First-principles data

According to optB86b-vdW, rock salt scandium antimonide [Fm3̄m] has a calculated VBM–CBM gap of 0.00 eV.

At the r2SCANh level, Al3 Ga1 In6 P10 [Pm] ((100)-plane biaxial strain: -4.5%) shows a calculated VBM–CBM gap of 1.57 eV.

At the PET-OMat-S (machine-learned potential) level, Cu2BiBSe4 [Ama2] shows an atomic volume of 22.6 Å^3/atom.

At the PET-MAD-S 1.6 (machine-learned potential) level, Be1 Cd4 Te5 [I4̄] shows a lowest zone-centre optic mode frequency (negative when imaginary) of 45.14 cm⁻¹.

At the MS1 level, Fe2 Ge1 Rh3 [P3̄m1] shows a net magnetic moment μ of 1.34 μ_B/atom.

According to RPA@r2SCAN, Hf1 S1 Se1 [P6₃mc] has an E_form of -1.66 eV atom⁻¹.

At the LDA level, Heusler TiCo2Sn [Fm-3m] shows an average DOS within approximately ±0.2 eV of the Fermi level of 0.920 states/eV per atom, a mean Fermi velocity ⟨vF⟩ of 1.876 10⁵ m/s, a spin polarization P close to the Fermi level of -16.74 % and a maximum spin magnetic moment on a single atom of 0.737 Bohr magnetons. In the lab, it shows an ordered moment of 1.03 μB (for Co, Moment per Co).

At the GGA-PBEsol level, Co4 Pb1 Sc5 [P4/mmm] shows a ρ_calc of 6.733 g/cm³, an average distance from each atom to its closest neighbor of 2.698 Å, an a-axis length of 3.078 Å, a c-axis lattice parameter of 17.39 Å and an average distance from the Pb site to its 12 nearest neighbors of 3.247 Å.

At the GGA-PBEsol level, LaLu5N6 [C2/m] shows an a-axis length of 5.889 Å, a unit-cell edge length b of 10.20 Å, a c-axis lattice parameter of 5.877 Å, a ρ_calc of 10.96 g/cm³, an average distance from each atom to its closest neighbor of 2.332 Å and a β angle of the conventional unit cell of 109.5 deg.

At the WC level, Cu1 Na1 P1 S4 [I4̄] (remark: doubtful: the run may have ended in a false, metastable or unconverged electronic or spin state) shows an average DOS within approximately ±0.2 eV of the Fermi level of 0.690 states/eV per atom and a maximum spin magnetic moment on a single atom of 0.000 Bohr magnetons.

According to r²SCAN, Pd3 Pt1 [P6₃/mmc] has a calculated VBM–CBM gap of 0.00 eV.

According to vdW-DF2, Cr1 F6 Sr1 [R3̄m] has an E_form of -3.35 eV atom⁻¹.